First-principles data

r2SCAN predicts that Ti4AlC3 (titanium aluminum carbide) (space group P6_3/mmc) has a V/N of 12.1 A^3/atom.
r2SCAN gives GdBN2 (space group R-3c) a V/N of 11.5 A^3/atom.
r²SCAN+rVV10 gives SrIn12O19 (strontium indium oxide) (space group P6_3/mmc) a V/N of 13.5 A^3/atom.
r²SCANh gives chalcopyrite AgGaS2 (space group I-42d) a V/N of 21.5 A^3/atom. As measured, it has a volume of 21.30 Å³/atom (diffraction).
vdW-DF-cx gives Ba2Bi2Te5 (barium bismuth telluride) (space group P-3m1) a V/N of 37.4 A^3/atom.
r2SCAN gives BiMgO3 (bismuth magnesium oxide) (space group R3) a V/N of 12.6 A^3/atom.
r²SCANh gives BiScO4 (bismuth scandium oxide) (space group P2/c) a V/N of 12.5 A^3/atom.
r2SCAN predicts that MnAl2Si (manganese aluminum silicide) (space group P4_2nm) has a V/N of 14.8 A^3/atom.
r²SCANh predicts that In2CuAsTe2 (space group I-4m2) has a V/N of 29.6 A^3/atom.
r²SCAN+U gives Fe38O39 (iron oxide) (space group P-1) a V/N of 10.3 A^3/atom.
r²SCAN+rVV10 predicts that BaY2Se4 (barium yttrium selenide) (space group Pnma) has a V/N of 28.7 A^3/atom.
r2SCAN gives Li4Ba3As4 (lithium barium arsenide) (space group Immm) a V/N of 24.4 A^3/atom.
r²SCAN+rVV10 predicts that CaGa2S4 (space group R-3m) has a V/N of 22.3 A^3/atom. In experiments on CaGa2S4 (P21/c), the volume is 22.55 Å³/atom (270 K, diffraction).
rev-vdW-DF2 predicts that Sb2Te2S (space group R-3m) has a V/N of 29.8 A^3/atom.
r2SCAN predicts that NaCu3S3 (sodium copper sulfide) (space group R-3) has a V/N of 18.0 A^3/atom.
r2SCAN predicts that ZnBe3Se4 (space group R3m) has a V/N of 18.6 A^3/atom.
r²SCAN+rVV10 predicts that CuPt-ordered AlGaAs2 (space group R3m) has a V/N of 22.6 A^3/atom.
r2SCAN gives ScZr3N4 (scandium zirconium nitride) (space group Pm-3m) a V/N of 11.9 A^3/atom.
r²SCAN+rVV10 predicts that HgBiSb (mercury bismuth antimonide) (space group R3m) has a V/N of 32.4 A^3/atom.
r²SCAN+rVV10 predicts that Sn3WO6 (tin tungsten oxide) (space group C2/c) has a V/N of 16.2 A^3/atom.
r²SCANh predicts that GaMoO4 (gallium molybdenum oxide) (space group I4_1md) has a V/N of 10.5 A^3/atom.
r2SCAN predicts that ZnBa2TeO6 (space group Fm-3m) has a V/N of 13.5 A^3/atom.
r2SCAN predicts that SrGeTeO6 (space group P312) has a V/N of 13.5 A^3/atom. In experiments on SrGeTeO6 (P312), the volume is 13.34 Å³/atom (diffraction).
r2SCAN predicts that CsTbZnO3 (cesium terbium zinc oxide) (space group Cmcm) has a V/N of 18.2 A^3/atom.
HSE06 gives CdZn2S3 (cadmium zinc sulfide) (space group Imm2) a V/N of 21.6 A^3/atom.
r2SCAN predicts that the Li-Ca-In compound LiCa4In3 (space group Im-3m) has a V/N of 28.4 A^3/atom.
HSE06 gives MgTeO4 (space group P2_1/c) a V/N of 11.1 A^3/atom.
r²SCANh predicts that monoclinic BiSrO3 has a V/N of 15.3 A^3/atom. When BiSrO3 (P21/c) is measured, the volume is 15.38 Å³/atom (diffraction).
HSE06 predicts that Cu2AlS3 (space group Cc) has a V/N of 18.6 A^3/atom.
r²SCANh gives Ga3In2Y3O12 garnet a V/N of 12.4 A^3/atom.
HSE06 predicts that Ta3N5 (space group Cmcm) has a V/N of 12.7 A^3/atom. Experimentally, it has a volume of 12.82 Å³/atom (diffraction).
HSE06 gives Ba2SrTi2O7 (barium strontium titanium oxide) (space group Fmm2) a V/N of 13.8 A^3/atom.